{"compound": "trigonal Zn2Pb2SSe3", "space_group": "No. 156", "method": "r²SCAN", "atomic volume [A^3/atom]": 28.8}
{"compound": "Co4In3Sn3", "space_group": "P2/c", "method": "N12", "calculated band-gap energy [eV]": 0.00}
{"compound": "trigonal indium telluride InTe2", "space_group": "No. 164", "system": "biaxially strained by -1% in the (10-10) plane", "method": "LDA", "calculated band-gap energy [eV]": 0.00}
{"compound": "tetragonal barium scandium bismuth nitride Ba2ScBiN6", "space_group": "No. 123", "system": "[110] axis strained uniaxially by +1.6%", "method": "HISS", "calculated band-gap energy [eV]": 0.00}
{"compound": "tetragonal CuAl3P2Se2", "space_group": "No. 115", "method": "vdW-DF-cx", "ΔEf [eV/atom]": -0.58}
{"compound": "monoclinic MgAl intermetallic", "space_group": "No. 12", "system": "at the lattice parameters of MgGa", "method": "r²SCAN", "mean nearest-neighbour (NN) spacing [Å]": 2.836, "average nearest-neighbor distance at the 11-coordinate Al site [Å]": 2.943}
{"compound": "orthorhombic tantalum oxide Ta2O5", "space_group": "No. 59", "system": "[100] axis strained uniaxially by +1%", "method": "HSE06", "calculated band-gap energy [eV]": 3.53, "experiment": "unstrained Ta2O5 (Amm2): band gap 4.0 eV (powder, diffuse reflectance)"}
{"compound": "WTiCrC3", "space_group": "P-6m2", "system": "P-6m2 order with 14% unlike pairs", "method": "PET-OMat-S (machine-learned potential)", "G_Hill [GPa]": 189.7, "polycrystalline Young's modulus (Hill) [GPa]": 467.4, "frequency of the highest optical mode at Γ in the computed cell [cm^-1]": 747.6, "total-energy difference E − E(ordered P3m1) [meV per atom]": 0.876, "ν (Hill average)": 0.232, "isotropic aggregate VP [km/s]": 7.755}
{"compound": "orthorhombic zirconium tin telluride ZrSnTe4", "space_group": "No. 36", "system": "+2.25% axial strain along [010] at fixed cross-section", "method": "HSE06+D3", "calculated band-gap energy [eV]": 0.72}
{"compound": "åkermanite (Ca2MgSi2O7)", "method": "r²SCAN", "G_Hill [GPa]": 42.09, "polycrystalline Young's modulus (Hill) [GPa]": 110.6, "elastic constant C11 [GPa]": 161.8, "elastic constant C12 [GPa]": 88.25, "elastic constant C13 [GPa]": 56.20, "experiment": "C11 175 GPa (295 K, piezoelectric resonance), C13 66 GPa (295 K, piezoelectric resonance)"}
{"compound": "monoclinic Co3PtNi2 intermetallic", "space_group": "No. 10", "method": "r²SCAN", "unit cell dimension a [Å]": 4.444, "b lattice parameter [Å]": 2.550, "unit-cell edge length c [Å]": 6.180, "crystal density [g/cc]": 11.61, "mean nearest-neighbour (NN) spacing [Å]": 2.455, "β (conventional cell) [°]": 91.63}
{"compound": "TaMnRh6", "space_group": "P4/mmm", "method": "LDA", "remark": "doubtful: it includes the strain energy of another functional's geometry", "ΔEf [eV/atom]": -0.30}
{"compound": "wadsleyite (Mg2SiO4)", "space_group": "Imma", "system": "+1.2% biaxial strain in the (001) plane", "method": "HSE06", "calculated minimum direct band gap [eV]": 6.511, "experiment": "unstrained Mg2SiO4 (forsterite, Pnma): band gap 8.7 eV (300 K, normal-incidence specular reflectance)"}
{"compound": "Mg4Ag3Ge", "space_group": "R-3m", "method": "r²SCAN", "density of states within about 0.2 eV of the Fermi energy [states/eV per atom]": 0.270}
{"compound": "triclinic magnesium manganese niobium oxide MgMn2NbO6", "space_group": "No. 1", "method": "PBEsol", "remark": "without LO-TO splitting", "maximum zone-center phonon frequency (no LO-TO splitting) [cm^-1]": 688}
{"compound": "wurtz-stannite MgCu2SiS4", "system": "biaxially strained by +0.75% in the (100) plane", "method": "MACE-MPA-0+D3(BJ) (machine-learned potential)", "strain energy per atom [meV per atom]": 0.699, "half-trace of the in-plane stress tensor (compression negative) [GPa]": 0.808}